First-principles data

[r2SCAN] Cd4OF6 (P-42m): ΔE_f = -2.15 eV/atom
[PBE] ZrV2H2 (I-4): ΔE_f = -0.28 eV/atom
[r2SCAN+D4] chlorosilane (SiH3Cl) (Cmc21): ΔE_f = -0.37 eV/atom
[r2SCAN+U] Fe3MoO6 (R3): ΔE_f = -1.75 eV/atom
[r2SCAN] Ag2CaO2 (I41/amd): ΔE_f = -1.27 eV/atom
[r2SCAN+rVV10] CsCuZrS3 (Cmcm): ΔE_f = -1.52 eV/atom
[r2SCAN+rVV10] Cs2PdSe4 (C2/m): ΔE_f = -0.86 eV/atom
[r2SCAN] Zn2Te3O8 (C2/c): ΔE_f = -1.28 eV/atom; vs expt.: formation enthalpy -1722 kJ/mol (powder, 298.15 K, acid-solution calorimetry in 5 N HCl)
[r2SCAN+rVV10] PtPoO4 (P21/c): ΔE_f = -0.91 eV/atom
[PBE] Fe3Zn (Pm-3m): ΔE_f = 0.03 eV/atom
[r2SCAN] Y2In3Pb3 (Pmmm): ΔE_f = -0.44 eV/atom
[r2SCAN] RbTlBi2O4 (P1): ΔE_f = -1.24 eV/atom